{"compound": "C1 Nb1 Si1 Zr1", "space_group": "P-3m1", "method": "SG4", "volume [Å³/atom]": 14.6}
{"compound": "Pb1 Te2 Zn1", "space_group": "P-4m2", "method": "WC", "remark": "without LO-TO splitting", "maximum zone-center phonon frequency (no LO-TO splitting) [1/cm]": 177}
{"compound": "Mg2 N4 Si1 Sn1", "space_group": "I-42m", "method": "r²SCAN+D3(BJ)", "me* [mₑ]": 0.25}
{"compound": "Au1 Ga2 Zr1", "space_group": "P4/mmm", "method": "PBEsol", "C13 [GPa]": 94.06, "C33 [GPa]": 190.5, "C44 [GPa]": 63.16, "directionally averaged bare plasma frequency [eV]": 5.002, "basal-plane Drude plasma energy ħω_p [eV]": 4.702, "Drude plasma energy ħω_p along the c axis [eV]": 5.553}
{"compound": "1T-tin disulfide", "system": "ε_[11-20] = +0.8%, uniaxial", "method": "DD-RSH-CAM", "theoretical bandgap energy [eV]": 2.44, "measured": "unstrained SnS2 (2H polytype, hexagonal layered, P-3m1): band gap 2.25 eV (single crystal, 300 K, FTIR optical absorption)"}
{"compound": "Ba5 Sr1 Zn2", "space_group": "I4/mmm", "method": "HSE06", "theoretical bandgap energy [eV]": 0.00}
{"compound": "silicon carbide", "space_group": "Imm2", "system": "(010) plane strained biaxially by +1.5%", "method": "PBEsol", "largest Si–ligand distance in the first coordination shell [angstrom]": 1.949, "εzz (z normal to the (010) plane) [%]": -0.534}
{"compound": "Ca2 Sn1 Zn1", "space_group": "P4/mmm", "method": "HSE06", "lowest optical phonon frequency at Γ (imaginary shown as negative) [1/cm]": 37.20}